Calculated properties

r²SCAN predicts that chalcopyrite BeGeN2 has a mean on site force constant (Be) of 212 N/m, a mean on site force constant (Ge) of 486 N/m and a mean on site force constant (N) of 356 N/m.

r2SCAN+rVV10 and r2SCAN gives In2Se3 in Imm2 an elastic constant (C11) of 68.9 GPa, an elastic constant (C12) of 8.1 GPa, an elastic constant (C13) of 20.4 GPa, an elastic constant (C22) of 55.0 GPa, an elastic constant (C23) of 23.2 GPa and an elastic constant (C33) of 36.9 GPa.

As measured, CoSe2 (Pa-3) has a volume of 16.76 Å³/atom (diffraction). r²SCAN gives orthorhombic CoSe2 in Pnnm a volume of 17.4 Å³ per atom.

PBEsol+U predicts that Cu5MnF12 in C2/m (remark: without LO-TO splitting) has a top optical phonon of 530 cm⁻¹.

r²SCAN gives YWN3 in Ama2 (at 300 K) a lattice thermal conductivity (a) of 10 W/(m K), a lattice thermal conductivity (b) of 4.6 W/(m K) and a lattice thermal conductivity (c) of 3.5 W/(m K).

r²SCAN gives Ca3Al3TaSi2O14 in P321 (remark: signs depend on the cell's orientation) a second-harmonic coefficient (d11) of -0.81 pm/V.

r2SCAN+rVV10 gives Ca2CdAs2 in Cmc21 a rms displacement at 298 K (As, a) of 0.086 Å, a rms displacement at 298 K (As, b) of 0.096 Å and a rms displacement at 298 K (As, c) of 0.121 Å.

HSE06 with spin–orbit coupling gives Hf2Pd2InBi in I-42d a undoped conductivity over relaxation time (a, 300 K) of 0.00046 ×10¹⁸ per Ω m s, a undoped conductivity over relaxation time (a, 600 K) of 0.12 ×10¹⁸ per Ω m s, a undoped conductivity over relaxation time (a, 900 K) of 1.0 ×10¹⁸ per Ω m s, a undoped conductivity over relaxation time (c, 300 K) of 0.00035 ×10¹⁸ per Ω m s, a undoped conductivity over relaxation time (c, 600 K) of 0.11 ×10¹⁸ per Ω m s and a undoped conductivity over relaxation time (c, 900 K) of 0.93 ×10¹⁸ per Ω m s.